Calculated properties

[hybrid DFT (HSE06)] rhombohedral LiPbNO (No. 160), keeping the LiGeNO lattice: calculated VBM–CBM gap = 1.1 eV
[DFT (r2SCAN)] orthorhombic CaMg2CdO4 (No. 65), ε_biax = +3% in the (001) plane, all other strains zero: E_strain = 20.89 meV atom⁻¹, mean in-plane stress σ∥ (positive = tensile) = 8.953 GPa
[OFR2] trigonal CaMgAu2In2 (No. 164): average DOS within approximately ±0.2 eV of the Fermi level = 0.394 states/eV per atom
[DFT-LDA] tetragonal Ca2InGaN2 (No. 99), under 9 GPa: average DOS within approximately ±0.2 eV of the Fermi level = 0.134 states/eV per atom
[DFT (r2SCAN)] GaAl3AsSb3 (R3m): formation energy per atom = -0.3 eV per atom
[DFT (PBEsol)] cubic HfPtSi (No. 216), +2% strain applied along the [001] axis: volume per atom = 19 Å3/atom; vs expt.: unstrained HfPtSi (Pnma): volume 15.91 Å³/atom (diffraction)
[revM06] SrSiN2 (I-42d), on the lattice of SrGeN2: calculated VBM–CBM gap = 6.0 eV; vs expt.: unstrained SrSiN2 (P21/c): band gap 4.2 eV (powder, diffuse reflectance)
[DFT (PBEsol)] cubic V6SnSb (No. 200) (remark: without LO-TO splitting): highest Γ-point phonon frequency = 274 cm^-1
[MACE-MPA-0 (machine-learned potential)] rhombohedral Ti2NP (No. 160): incompressibility = 213 GPa
[WC] trigonal Pb2ZnSe2Te (No. 164): average DOS within approximately ±0.2 eV of the Fermi level = 0.032 states/eV per atom
[DFT (r2SCAN)] Be3CdZn3S7 (R3m): average electron effective mass = 0.38 m₀
[DFT (PBEsol)] Na3AuO (Pm-3m): incompressibility = 34 GPa